DFT results

According to r2SCAN meta-GGA, BiMnNi₂O₆ in R3 has a magnetic moment of 0.20 μ_B/atom.
At the PBE+D3(BJ) level, ZnSnO₂ in P4mm (remark: doubtful) shows an orientationally averaged effective hole mass (harmonic average) of 1.095 m₀.
According to GGA-PBE, InGaAlSb₃ in Cm has a V/N of 32.2 Å³ per atom.
According to GGA-PBEsol, Zr₅Sn₃Se in P6₃/mcm (-0.8% biaxial strain in the (0001) plane) has a (0001) out-of-plane strain of 0.512 %.
According to HSE06@PBE, WSSe in P3m1 (+2.4% biaxial strain in the (0001) plane) has a calculated bandgap energy of 0.81 eV. In experiments on WSSe (P3m1), the optical gap is 1.84 eV (film, 1 layer, photoluminescence band centre).
At the GGA-PBEsol level, zinc-blende CdS in F4̄3m (+2% uniaxial strain along [001], other dimensions held) shows a strain energy of 1.767 meV per atom and a uniaxial stress (tension positive) of 1.463 GPa.
According to GGA-PBE, WReS₃Se in P3m1 has a magnetic moment of 0.05 μ_B/atom.
At the r2SCAN meta-GGA level, VReSe₄ in P6̄m2 (remark: doubtful: it includes the strain energy of another functional's geometry) shows a formation enthalpy of -0.47 eV per atom.
At the rSCAN level, Hf3Al3C5 in P63/mmc (-1% biaxial strain in the (0001) plane) shows a mean density of states in a window of roughly ±0.4 eV centred on E_F of 0.075 states/eV per atom.
According to optB88-vdW, Mg₃Au in P6₃/mmc (-1.6% biaxial strain in the (0001) plane) has a V/N of 20.0 Å³ per atom. In the lab, unstrained Mg3Au (P63/mmc) shows a volume of 19.72 Å³/atom (diffraction).
According to GGA-PBEsol, TiMo₃N₂ in Imm2 has a lattice parameter a of 4.203 Å, a lattice constant b of 4.220 Å, a c-axis length of 7.892 Å, a D_calc of 8.630 g/cm^3, an average nearest-neighbor distance of 2.065 Å and a shortest bond length from Mo to its first coordination sphere of 2.069 Å.
According to r2SCAN meta-GGA, BiGaO₃ in C2/m (remark: doubtful: it includes the strain energy of another functional's geometry) has a formation enthalpy of -1.60 eV per atom.